ThMn2Si2 (I4/mmm): theory against experiment

Volume: calculated: r²SCAN+rVV10 17.47 Å³/atom; PBE 16.52 Å³/atom; r2SCAN 17.65 Å³/atom | expt.: 16.70 Å³/atom (diffraction)